formula; space group; case; method; result; observed
TaNO; C2/m, monoclinic; under biaxial strain of +2.4% in the (100) plane; PET-OMAD-S (machine-learned potential); V/N 13.7 Å³/atom; unstrained TaNO (C2/m): volume = 13.51 Å³/atom (diffraction)
GeTe; Cmcm, orthorhombic; -; HISS+SOC; density of electronic states g(E) within roughly 0.2 eV on either side of the Fermi level 0.107 states/eV per atom; -
Zn6S3Se2Te; P3m1, trigonal; under biaxial strain of +1.5% in the (0001) plane, other dimensions fixed; DFT-HSE06; "mean nearest-neighbour (NN) spacing 2.423 angstrom; minimum first-shell distance around Zn 2.367 angstrom; distance from zinc to the furthest atom in its first coordination sphere 2.676 angstrom"; -
calcium nickel oxide (CaNi4O8); R-3m, rhombohedral; uniaxial [0001] strain of -0.5%; DFT-PBEsol; "density of electronic states g(E) within roughly 0.4 eV on either side of the Fermi level 0.615 states/eV per atom; spin polarization near the Fermi level 32.60 %; largest single-site spin moment (m_max) 1.230 μ_B; E_strain 0.099 meV atom⁻¹; uniaxial stress (tension positive) -0.535 GPa"; -
CaLa2Ir intermetallic; R-3m, rhombohedral; -; BLYP; "density of electronic states g(E) within roughly 0.2 eV on either side of the Fermi level 1.063 states/eV per atom; average vF 2.939 10⁵ m/s"; -
SrYZn4 intermetallic; Immm, orthorhombic; -; DFT-PBEsol; V/N 21.4 Å³/atom; -
MoInO4F; C2/m, monoclinic; uniaxial [001] strain of +3%; DFT-PBEsol; V/N 17.7 Å³/atom; -
scandium indium aluminum nitride (ScIn2AlN4); R3m, rhombohedral; under biaxial strain of +1% in the (0001) plane; DFT-r2SCAN; "E_strain 3.102 meV atom⁻¹; avg. in-plane stress (+ = tension) 4.675 GPa"; -
ordered Zr0.5Ti1.5C; Pm, monoclinic; -; DFT-r2SCAN; "λ 0.390; conduction-electron mean free path at room temperature 4.416 nm"; -
OsGe; P213; on the lattice of OsSi; DFT-HSE06; theoretical direct band gap 1.035 eV; -
Cu2Al3 intermetallic; P-3m1, trigonal; -; HSE12s; theoretical Eg 0.00 eV; -
calcium hafnium zirconium phosphide (Ca2HfZrP4); P2/m, monoclinic; -; MACE-MPA-0 (machine-learned potential); "G_Hill 56.39 GPa; VRH Young's modulus 136.4 GPa; νH 0.210; polycrystalline longitudinal sound velocity 5.744 km/s; polycrystalline transverse sound velocity 3.482 km/s; elastic-constant Debye temperature TD 414.3 K"; -